{"formula": "La2Fe2Al2C", "sg": "No. 12", "xc": "r2SCAN+rVV10", "cell volume per atom [Å³/atom]": 18.7}
{"formula": "LaFeSi3", "sg": "No. 107", "xc": "WC", "electronic density of states near the Fermi level (within about 0.4 eV) [states/eV per atom]": 0.468}
{"formula": "BaPb2SrO4", "sg": "No. 65", "xc": "HSE06", "cell volume per atom [Å³/atom]": 18.3}
{"formula": "Sc4CSe3", "sg": "No. 65", "xc": "r2SCAN", "electronic density of states near the Fermi level (within about 0.4 eV) [states/eV per atom]": 0.350}
{"formula": "Zr2I2BrCl", "sg": "No. 1", "xc": "vdW-DF3-opt1", "cell volume per atom [Å³/atom]": 28.5}
{"formula": "Zr2TiNb3N6", "sg": "No. 156", "case": "neutral missing Zr atom (v_Zr) (site 1 of 2), supercell size: 48 atoms", "xc": "r2SCAN+rVV10", "electronic density of states near the Fermi level (within about 0.4 eV) [states/eV per atom]": 0.358}
{"formula": "(110) L21 TiCu2Al surface", "case": "t_film = 4.2 Å", "xc": "HSE06", "E_vac − E_F [eV]": 4.16}
{"formula": "In3AlP4", "sg": "No. 121", "case": "neutral Al self-interstitial (Al_i), supercell size: 32 atoms", "xc": "HSE06", "calculated widest gap in the density of states around E_F [eV]": 0.998, "calculated energy of the lowest unoccupied state relative to the highest occupied state [eV]": 0.000, "expt.": "In3AlP4 (alloy, P63mc): band gap 2.05 eV (nanostructure, 300 K, cathodoluminescence)"}
{"formula": "Zn3SeTe2", "sg": "No. 9", "xc": "PBEsol", "calculated minimum direct band gap [eV]": 1.129}
{"formula": "Sn4Se3S5", "case": "sheet", "xc": "HSE06@PBE", "remark": "doubtful", "E_vac − E_CBM [eV]": 4.99}
{"formula": "Nb3TeI7", "sg": "No. 156", "case": "two-dimensional (2D) nanosheet, 1 ML", "xc": "TM", "calculated minimum direct band gap [eV]": 0.676}
{"formula": "MgSc5Zn4", "sg": "No. 123", "case": "Ti-for-Sc substitution (Ti_Sc) (site 3 of 3), site fraction 1/20", "xc": "PBEsol", "ΔE_sub [eV]": 0.68}